Simulation summary

[DFT (r2SCAN)] monoclinic Ba₇GdZr₂Ti₆O₂₃N [Cm, No. 8] (remark: the magnetic order is undecided): largest local moment = 6.87 μB, net magnetization = 0.15 T, energy by which FM order is favored over the best competing order = 0.0 meV per magnetic atom
[hybrid DFT (HSE06)] tetragonal Mg₃Co₂F₁₂ [P4̄2₁m, No. 113]: computed min. direct gap = 4.33 eV
[DFT (r2SCAN)] tetragonal NaHf₂Ta₅Bi [P4/nmm, No. 129]: magnetization M = 0.00 μB per atom
[DFT (r2SCAN)] monoclinic BaSr₈CaSi₄Se₈ [P2₁/m, No. 11]: enthalpy of formation = -1.81 eV/atom
[DFT (r2SCAN)] hexagonal KC₆ [P6₃/mmc, No. 194]: calculated density = 2.17 g/cm3, cohesive energy = 6.69 eV/atom, Fermi-level density of states = 0.228 per eV per atom
[hybrid DFT (HSE06)] hexagonal WMoS₄ [P6̄m2, No. 187]: computed min. direct gap = 1.86 eV, computed band gap with SOC = 1.28 eV [experiment: WMoS4 (alloy, P63/mmc): smallest direct gap = 1.92 eV (80 K, reflectance), band gap = 1.4 eV (photoluminescence at ambient conditions)]
[r2SCAN+rVV10] orthorhombic Mg₆ZnAlSbTe₇ [Pmn2₁, No. 31]: V/N = 32.1 Å³ per atom
[r2SCAN+rVV10] K2PbSnIBrCl4 [P-1]: V/N = 33.1 Å³ per atom
[r2SCAN+rVV10] CaMgCu2P2 [P-3m1]: calculated density = 4.25 g/cm3, energy above the convex hull of competing phases = 34 meV atom⁻¹, cohesive energy = 3.98 eV/atom, Fermi-level density of states = 0.05 per eV per atom
[DFT (r2SCAN)] Cs4NiAs2 [R-3m]: calculated density = 3.96 g/cm3, energy above the convex hull of competing phases = -7 meV atom⁻¹, cohesive energy = 2.31 eV/atom
[RPBE] rhombohedral Ba₂Pd₃Ag₈Cd₆(101̄1) surface [R3̄m, No. 166]: RPBE molecular adsorption energy of CO₂ = -0.35 eV
[hybrid DFT (HSE06)] Ag5In5Sn2(SO4)12 [P2/m]: magnetization M = 0.00 μB per atom
[r2SCAN+U] cubic Sr₂MgCrO₆ [Fm3̄m, No. 225]: calculated density = 5.03 g/cm3, energy above the convex hull of competing phases = 109 meV atom⁻¹
[DFT (r2SCAN)] cubic HfTaC₂ [Fd3̄m, No. 227]: calculated density = 13.58 g/cm3, energy above the convex hull of competing phases = -14 meV atom⁻¹, cohesive energy = 8.32 eV/atom, Fermi-level density of states = 0.27 per eV per atom [experiment: Ta0.5Hf0.5C (alloy, rock salt, Fm-3m): density = 13.6 g/cm³ (X-ray diffraction)]
[HSEsol] trigonal Ca₂AcPI₄ [P3m1, No. 156]: computed min. direct gap = 2.82 eV, computed band gap with SOC = 2.60 eV, calculated density = 4.57 g/cm3, energy above the convex hull of competing phases = 36 meV atom⁻¹
[r2SCAN+rVV10] triclinic LiMgMnIn₁₃GaAs₁₆ [P1, No. 1]: enthalpy of formation = -0.37 eV/atom
[DFT (r2SCAN)] tetragonal Be₄ZrN₄ [I422, No. 97]: enthalpy of formation = -0.96 eV/atom
[r2SCAN+rVV10] monoclinic LiCaPrBONTe₂ [C2, No. 5]: enthalpy of formation = -1.92 eV/atom
[DFT (r2SCAN)] B19 MoPt(100) surface: workfunction = 5.10 eV
[DFT (PBEsol)] rhombohedral YRhZrRuTe₂ [R3m, No. 160]: G-modulus = 57 GPa, Young's modulus = 150 GPa
[DFT (r2SCAN)] monoclinic Ti₁₁Mo₁₀Al₅₉ [P2/m, No. 10]: G-modulus = 103 GPa, Young's modulus = 245 GPa
[DFT (r2SCAN)] KTi17Ta3C14O10 [P-3m1]: V/N = 11.8 Å³ per atom
[RPBE] BaCaZn [P4/nmm], (001) surface, slab: large: ΔE_N (RPBE) = -0.83 eV
[hybrid DFT (HSE06)] orthorhombic SrSiO₃ [Cmcm, No. 63]: computed bandgap energy = 6.44 eV